Simulation summary

Ti<sub>2</sub>CuAl<sub>2</sub> intermetallic [R3m]; r2SCAN meta-GGA; density of states within about 0.2 eV of the Fermi level 0.665 states/eV per atom
NpB<sub>2</sub>Ge [R-3m]; HISS; calculated band gap 0.0 eV
YLuH<sub>2</sub>O<sub>2</sub>S<sub>2</sub> [Pm]; HSE06 hybrid DFT; calculated smallest direct gap 4.313 eV; hole mass (harmonic mean over directions) 0.936 m_e; median energy of the optical transitions 8.142 eV
gamma′-Ni<sub>3</sub>Al [Pm-3m]; AM05 (remark: doubtful: the smearing may have much effect on the result); net magnetic moment 0.1 μB/atom; vs measured: saturation moment per atom = 0.0575 μB (L12)
TiTaIrCo<sub>5</sub> intermetallic [Pmm2]; PET-OMat-S (machine-learned potential); bulk modulus 212 GPa
YRh2InGe [P4/nmm]; r2SCAN meta-GGA; formation energy -0.8 eV/atom
yttrium platinum boride (YPt<sub>2</sub>B<sub>2</sub>) [Fddd]; r2SCAN meta-GGA; density 10.96 g/cm³; mean distance to the nearest neighbour 2.221 Å; lattice constant a 6.643 Å; lattice constant b 9.385 Å; lattice constant c 9.735 Å; mean distance from the Pt site to its 4 nearest neighbours 2.136 Å
iron chromium telluride (FeCr<sub>2</sub>Te<sub>4</sub>) [C2/m]; r2SCAN meta-GGA; density of states within about 0.2 eV of the Fermi level 0.298 states/eV per atom; spin polarisation near the Fermi level 21.34 %; largest spin moment on one atom 3.283 μB
Cu3Au-type PdCu<sub>3</sub>, -3% [111] uniaxial strain; r2SCAN meta-GGA; volume 12 Å³/atom; vs measured: unstrained PdCu3 (Pm-3m): volume = 12.56 Å³/atom (diffraction)
C<sub>4</sub>S<sub>6</sub> [P2<sub>1</sub>/c], (010)-plane biaxial strain: -3%; r2SCAN+D3(BJ); hole mass (harmonic mean over directions) 1.853 m_e
AgCNSe [Pnnm], on the lattice of AgCNS; DD-r2SCANH; onset of strong absorption (10 per μm) 4.513 eV; reflectance at 589 nm 12.32 %; refractive index at 589 nm 2.082; extinction coefficient at 589 nm 0.000; refractive index at 193 nm 2.199; extinction coefficient at 193 nm 1.464
magnesium cadmium selenide (MgCd<sub>4</sub>Se<sub>5</sub>) [I-4]; DFT-LDA; formation energy -0.7 eV/atom
Ti3NbAl8 [Cm], +2% uniaxial strain along [010], other dimensions held; GGA-PBEsol; density of states within about 0.4 eV of the Fermi level 0.460 states/eV per atom; energy relative to the unstrained cell 3.625 meV/atom; uniaxial stress, positive in tension 3.936 GPa
AgZnTaO4 [I-4]; GGA-PBEsol; formation energy -1.7 eV/atom
La3RhTe2 [I4/mmm]; PET-OMat-S (machine-learned potential); elastic constant C44 18.74 GPa; Poisson's ratio (Hill average) 0.305; longitudinal speed of sound in a polycrystal 3.469 km/s; transverse speed of sound in a polycrystal 1.838 km/s; elastic Debye temperature 192.3 K
MgZrAg intermetallic [P4/nmm]; GGA-PBEsol; density of states within about 0.2 eV of the Fermi level 0.398 states/eV per atom
MoCo<sub>7</sub> intermetallic [Pmmm], keeping the FeCo<sub>7</sub> lattice; GAM; density of states within about 0.2 eV of the Fermi level 1.163 states/eV per atom; spin polarisation near the Fermi level -55.52 %; largest spin moment on one atom 1.858 μB
hexagonal Li<sub>3</sub>Sb, (0001)-plane biaxial strain: +2.4%; PBE0@PBE; calculated smallest direct gap 3.064 eV; vs measured: Li3Sb (Fm-3m): smallest direct gap = 3.1 eV (film, optical)
lead cadmium tin selenide (Pb<sub>2</sub>CdSnSe<sub>4</sub>) [Cmmm]; GGA-PBEsol; lowest optical phonon at the zone centre (negative if imaginary) 27.83 cm⁻¹; reflectance at 589 nm 54.61 %; extinction coefficient at 589 nm 2.704; refractive index at 193 nm 1.060; extinction coefficient at 193 nm 1.550
K2OsO2F4 [C2/m]; HSE06 hybrid DFT (remark: doubtful: two programs disagree under PBEsol); formation energy -2.0 eV/atom
Mn<sub>3</sub>FePt<sub>4</sub> intermetallic [P4/mmm]; PBEsol+DMFT (remark: not the ground state); calculated band gap 0.0 eV
Pt3Al [I4/mcm]; r2SCAN meta-GGA; density of states within about 0.4 eV of the Fermi level 0.488 states/eV per atom
Zn<sub>2</sub>PtSn intermetallic [Cmc2<sub>1</sub>]; r2SCAN meta-GGA; density of states within about 0.2 eV of the Fermi level 0.318 states/eV per atom
lithium iron bromide (Li<sub>2</sub>FeBr<sub>5</sub>) [Cm]; r2SCAN meta-GGA; largest spin moment on one atom 3.857 μB
LiNi<sub>2</sub>Al intermetallic [P4/mmm]; TM; calculated band gap 0.0 eV
gallium aluminum arsenide (GaAl<sub>7</sub>As<sub>8</sub>) [Pmm2]; SCAN; hole mass (harmonic mean over directions) 0.237 m_e
NbW<sub>2</sub>S<sub>3</sub>Se<sub>3</sub> [P3m1]; r2SCAN+D3(BJ); lattice constant a 3.286 Å; lattice constant c 18.86 Å; density 7.473 g/cm³; mean distance to the nearest neighbour 2.469 Å
HgCdSeTe [P-4m2], Pmm2 order with 33% unlike pairs; r2SCAN meta-GGA (remark: doubtful: the gap is so narrow that the bands may be crossed or inverted); calculated band gap 0.1 eV
CoRuCu<sub>10</sub> intermetallic [Pm]; r2SCAN meta-GGA; calculated band gap 0.0 eV
Ga3AlTeSe3 [P3m1], at 3 GPa; r2SCAN meta-GGA; calculated smallest direct gap 1.080 eV
LaScWO6 [P312]; evGW@r2SCAN; calculated smallest direct gap 5.873 eV
CrAu<sub>2</sub> intermetallic [I4/mmm]; GGA-PBEsol; density of states within about 0.4 eV of the Fermi level 0.693 states/eV per atom; largest spin moment on one atom 3.423 μB